Simulation summary

With LAK, we obtain for EuGe3Ir in I4mm a lattice constant a of 4.468 Å and a unit cell dimension c of 10.178 Å. In the lab, EuGe3Ir (I4mm) shows a = 4.43, c = 10.041 Å (tetragonal BaNiSn3-type, powder XRD).
Calculations on normal spinel Fe2O4Zn with r2SCAN+rVV10 yield a lattice constant a of 8.400 Å. In the lab, Fe2O4Zn (Fd-3m) shows a = 8.437 Å (spinel).
With r2SCAN+D4, we obtain for BaO5Y2Zn in Pnma a lattice constant a of 12.299 Å, a b-axis length of 5.697 Å and a unit cell dimension c of 7.053 Å. When it is measured, a = 12.337, b = 5.709, c = 7.07 Å (powder X-ray Rietveld refinement, on the paper's own axes).
With optB88-vdW, we obtain for CaO11Ta4 in P6_322 a lattice constant a of 6.252 Å and a unit cell dimension c of 12.353 Å. Measurements on it find a = 6.213, c = 12.265 Å (diffraction).
With r2SCAN+D3, we obtain for B6Gd in Pm-3m a lattice constant a of 4.084 Å. As measured, it has a = 4.13 Å (CaB6 type (D21)).
With revPBE+D3, we obtain for Ag in Fm-3m a lattice constant a of 4.044 Å. When it is measured, a = 4.086 Å (fcc, 298 K).
Calculations on Bi2Mo3O12 in P21/c with vdW-DF-cx yield a lattice constant a of 7.711 Å, a b-axis length of 11.370 Å, a unit cell dimension c of 11.853 Å and a unit-cell angle β of 114.92 °.
Calculations on cubic BaO3Ti in Pm-3m with revPBE yield a lattice constant a of 4.045 Å. As measured, BaO3Ti (Pm-3m) has a = 4.018 Å (cubic perovskite, above 120 C).
Calculations on CsGeSe4Sm in P2_12_12_1 with revPBE yield a lattice constant a of 6.975 Å, a b-axis length of 7.282 Å and a unit cell dimension c of 19.362 Å. Measurements on it find a = 6.707, b = 7.067, c = 18.334 Å (298 K, diffraction, on the paper's own axes).
Calculations on cubic Laves phase Co2Ta with vdW-DF-cx yield a lattice constant a of 6.652 Å. In the lab, it shows a = 6.761 Å (C15, 298 K).
Calculations on Mn2Ta Laves phase with r2SCAN yield a lattice constant a of 4.971 Å and a unit cell dimension c of 7.986 Å. In experiments on it, a = 4.87, c = 7.95 Å (C14).
Calculations on hauerite (MnS2) in Pa-3 with HSEsol yield a lattice constant a of 6.029 Å. Measurements on it find a = 6.108 Å (C2 (pyrite type), diffraction).
Calculations on Ba3MgO9Ta2 in P-3m1 with HSEsol yield a lattice constant a of 5.725 Å and a unit cell dimension c of 7.037 Å. In experiments on it, a = 5.782, c = 7.067 Å (trigonal).
Calculations on B2 OsTi in Pm-3m with optB86b-vdW yield a lattice constant a of 3.077 Å. As measured, it has a = 3.07 Å (CsCl type).
Calculations on β-NaFeO2-type GaLiS2 with HSE06 yield a lattice constant a of 6.570 Å, a b-axis length of 7.872 Å and a unit cell dimension c of 6.238 Å. As measured, it has a = 6.516, b = 7.864, c = 6.221 Å (powder X-ray diffraction, on the paper's own axes).
With LDA, we obtain for B2 BrCs a lattice constant a of 4.140 Å. Measurements on BrCs (Pm-3m) find a = 4.296 Å (CsCl type).
With LDA, we obtain for orthorhombic CaGeO3 perovskite a lattice constant a of 5.249 Å, a b-axis length of 7.373 Å and a unit cell dimension c of 5.200 Å. Experiment gives it a = 5.27, b = 7.447, c = 5.261 Å (single crystal, 295 K, single-crystal X-ray diffraction, on the paper's own axes).
Calculations on rocksalt AgCl with LAK yield a lattice constant a of 5.681 Å. Experiment gives AgCl (Fm-3m) a = 5.549 Å (298 K).
Calculations on Bi12SiO20 in I23 with r2SCAN+D3 yield a lattice constant a of 10.082 Å. In the lab, it shows a = 10.103 Å (single crystal).
With HSE06, we obtain for GeIn2Na2Se6 in Cc a lattice constant a of 12.747 Å, a b-axis length of 8.347 Å, a unit cell dimension c of 12.983 Å and a unit-cell angle β of 108.35 °.
Calculations on A15 GaV3 in Pm-3n with OFR2 yield a lattice constant a of 4.744 Å. Measurements on it find a = 4.816 Å (A15).
Calculations on full-Heusler HfNi2Sn with r2SCAN yield a lattice constant a of 6.227 Å. In experiments on HfNi2Sn (Fm-3m), a = 6.24 Å (diffraction).
Calculations on filled skutterudite CeFe4P12 in Im-3 with B3LYP yield a lattice constant a of 7.875 Å. Experiment gives it a = 7.792 Å (filled skutterudite, cubic, single crystal, 297 K, X-ray azimuthal scan of 002 reflection).
Calculations on Cs in Im-3m with AM05 yield a lattice constant a of 6.177 Å. Experiment gives Cs (Im-3m) a = 6.05 Å (50 K).
Calculations on Cl4Zr in P2/c with rev-vdW-DF2 yield a lattice constant a of 6.320 Å, a b-axis length of 7.394 Å, a unit cell dimension c of 6.216 Å and a unit-cell angle β of 108.86 °. When Cl4Zr (P2/c) is measured, a = 6.361, b = 7.407, c = 6.256 Å (X-ray diffraction, on the paper's own axes).
Calculations on LiN3 in C2/m with LAK yield a lattice constant a of 5.546 Å, a b-axis length of 3.302 Å, a unit cell dimension c of 4.843 Å and a unit-cell angle β of 104.64 °. When LiN3 (C2/m) is measured, a = 5.627, b = 3.319, c = 4.979 Å (on the paper's own axes).
With revTPSS, we obtain for AlN a lattice constant a of 3.117 Å and a unit cell dimension c of 4.994 Å. When it is measured, a = 3.111, c = 4.978 Å (wurtzite, bulk macrocrystals).
Calculations on CRe2 in P6_3/mmc with rev-vdW-DF2 yield a lattice constant a of 2.851 Å and a unit cell dimension c of 9.870 Å. As measured, it has a = 2.842, c = 9.858 Å (powder XRD).
Calculations on K2O9Si4 wadeite with optB88-vdW yield a lattice constant a of 6.633 Å and a unit cell dimension c of 9.597 Å. As measured, it has a = 6.612, c = 9.51 Å (diffraction).
With revPBE+D3, we obtain for zircon-type O4TbV a lattice constant a of 7.179 Å and a unit cell dimension c of 6.320 Å. Measurements on it find a = 7.179, c = 6.324 Å (zircon).
Calculations on CePt in Cmcm with rev-vdW-DF2 yield a lattice constant a of 3.831 Å, a b-axis length of 11.039 Å and a unit cell dimension c of 4.393 Å. Experiment gives CePt (Cmcm) a = 3.884, b = 10.845, c = 4.516 Å (diffraction, on the paper's own axes).
With vdW-DF-cx, we obtain for B2CLuNi2 in I4/mmm a lattice constant a of 3.440 Å and a unit cell dimension c of 10.513 Å. Experiment gives it a = 3.463 Å (298 K).